DFT results

Within SevenNet-l3i5 (machine-learned potential), a neutral Nb antisite on the Te site (Nb_Te) in niobium telluride (Nb2Te) [P4/nmm] (tellurium-rich, 24 atoms/cell) (remark: doubtful: it includes the strain energy of another functional's geometry) is found to have a formation energy of 2.79 eV.
indium zirconium selenide (In2ZrSe3) [P2_1/m] was studied in PET-OMAD-S (machine-learned potential) (remark: doubtful: it includes the strain energy of another functional's geometry), where its formation energy equals -0.80 eV/atom.
the Pd-Sn compound Pd3Sn [I4/mmm] was studied in HSE, where its computed band gap equals 0.00 eV.
SmSeO3Cl [Pnma] was studied in HLE17, where its largest spin moment on one atom equals 5.100 μB.
Within PBEsol+DMFT, a Co-for-Al substitution (Co_Al) in Ru-Al compound RuAl2 [I4/mmm] (1 of 32 replaced) is found to have a largest lasting moment of a d shell in the paramagnet of 0.971 μB and a largest instantaneous moment of a d shell of 1.580 μB.
titanium aluminum oxide (Ti2AlO5) [Cmcm] was studied in SevenNet-0 (machine-learned potential), where its formation energy equals -3.02 eV/atom.
Within DFT-LDA, a neutral Ga vacancy (site 3 of 3) in InGa2AlAs4 [Pmm2] (32-atom cell, from the pure elements) (remark: doubtful: it includes the strain energy of another functional's geometry) is found to have a formation energy of 3.51 eV.
the Mg-Ni-Zn compound MgNi4Zn [F-43m] was studied in DFT-LDA, where its density of states within about 0.4 eV of the Fermi level equals 0.948 states/eV per atom.
Within GGA-PBEsol, A15 Mo3Al [Pm-3n] is found to have a density of states within about 0.4 eV of the Fermi level of 0.442 states/eV per atom.
Within r²SCAN, a Cl-for-S substitution (Cl_S) (next to 4 Zn) in Mg2Zn3S4Se [I-4m2] (1 of 12 replaced) is found to have a substitution energy of 2.01 eV.
A Bi-for-Hf substitution (Bi_Hf) (next to 2 S, 1 Se and 3 Te) in Hf3S2SeTe3 [Cm] (1 of 9 replaced) was studied in rVV10, where its density of states within about 0.4 eV of the Fermi level equals 0.212 states/eV per atom.
A neutral P vacancy (site 1 of 3) in Al7P6As [Imm2] (28-atom cell) was studied in HSE (remark: doubtful), where its computed widest gap near the Fermi level equals 0.694 eV, its net spin moment of the cell equals 0.000 μB and its largest spin moment on one atom equals 0.000 μB.
Within HSE, a neutral vacancy on the Te sublattice (V_Te) (site 4 of 6) in SnGe2Te3 [Cm] (periodic cell with 36 atoms) is found to have a computed widest gap near the Fermi level of 0.521 eV and a computed gap between filled and empty levels of 0.521 eV.
A (10-10) slab of scandium tungsten antimonide (Sc6WSb2) [P-62m] (film 6.5 angstroms in thickness) was studied in r²SCAN, where its surface energy equals 1.03 J/m2.
A (11-20) slab of GaBP2 [P3m1] (film 7.0 angstroms in thickness) was studied in r²SCAN, where its surface energy equals 0.51 J/m2.
A (100) slab of yttrium gold selenide (Y5AuSe4) [I4/m] (film 4.5 angstroms in thickness) was studied in GGA-PBEsol, where its work function equals 2.94 eV.
Within HSE, a Cd-for-Mn substitution (Cd_Mn) in cesium manganese fluoride (CsMnF4) [P4/n] (1 of 4 replaced) is found to have a computed widest gap near the Fermi level of 3.743 eV, a computed gap between filled and empty levels of 3.743 eV, a net spin moment of the cell of 11 μB and a largest spin moment on one atom of 3.425 μB.
A Ga-for-Zn substitution (Ga_Zn) (12-fold site) in Sc-Cu-Zn compound Sc2Cu2Zn3 [C2/m] (1 of 12 replaced) was studied in HSE, where its density of states within about 0.4 eV of the Fermi level equals 0.444 states/eV per atom.
Within mTASK, a neutral S-on-P antisite in CoPS [Pmn21] (24-atom cell) is found to have a net spin moment of the cell of 0.942 μB and a largest spin moment on one atom of 0.402 μB.
Within r²SCAN, La3P2 [R-3m] is found to have a formation energy of -1.41 eV/atom.
Within HSE, the (101) surface of Pt2Ni3 [I4/mmm] (5.3 Å film) (remark: doubtful) is found to have a density of states within about 0.2 eV of the Fermi level of 0.323 states/eV per atom.
Within PET-MAD-S 1.6 (machine-learned potential), a S-for-Te substitution (S_Te) (site 2 of 3) in cadmium zinc telluride (Cd2ZnTe3) [Cc] (1 of 18 replaced) is found to have a substitution energy of -0.38 eV.
Within MN12-SX, an Au-for-Cu substitution (Au_Cu) in CuSiO3 [Pmma] (1 of 6 replaced) (remark: not the ground state; doubtful) is found to have a computed widest gap near the Fermi level of 2.231 eV. When undoped CuSiO3 (dehydrated dioptase, R-3) is measured, the band gap is 3.52 eV (powder, 300 K, UV-VIS reflectance).
Within GGA-PBEsol, a (010) slab of CaBiS2Br [C2/m] (film 6.0 angstroms in thickness) is found to have an electron affinity of 3.99 eV.
A Si-for-Ge substitution (Si_Ge) in nickel aluminum germanide (Ni5Al2Ge) [C2/m] (1 of 4 replaced) was studied in PET-OMat-S (machine-learned potential), where its substitution energy equals -0.53 eV.
barium hafnium vanadium oxide (Ba3Hf2VO9) [P-3m1] was studied in PBEsol+DMFT, where its largest lasting moment of a d shell in the paramagnet equals 0.982 μB and its largest instantaneous moment of a d shell equals 1.529 μB.
Within HSE, Ta3NbP4 [Imm2] is found to have a density of states within about 0.2 eV of the Fermi level of 0.121 states/eV per atom.
Within vdW-DF-cx, a S-for-Br substitution (S_Br) in Zr2BrCl5 [Amm2] (1 of 4 replaced) (remark: doubtful: a missing or small moment may come from starting with too little spin, or none) is found to have a computed gap between filled and empty levels of 0.000 eV.
A (100) thin film of copper niobium oxide (CuNb2O6) (approximately 11 Å thick, indexed in the unit cell of the ordered structure) was studied in HSE (remark: not the ground state), where its ionization potential equals 7.23 eV.
Within HSE, a Ga-for-Be substitution (Ga_Be) in Sr3BeN2O [P4/mmm] (1 of 4 replaced) (remark: doubtful: the run may have ended in a false, metastable or unconverged electronic or spin state) is found to have a computed widest gap near the Fermi level of 1.560 eV, a net spin moment of the cell of 0.250 μB and a largest spin moment on one atom of 0.035 μB.
A neutral In antisite on the Ba site (In_Ba) (site 1 of 3) in barium indium oxide (Ba4In2O) [P2_1/m] (periodic cell with 28 atoms) was studied in r²SCAN, where its density of states within about 0.4 eV of the Fermi level equals 0.685 states/eV per atom.
Within r²SCAN, As substituting for Mg in MgSiO3 post-perovskite [Cmcm] (1 in 6) is found to have a substitution energy of 8.19 eV.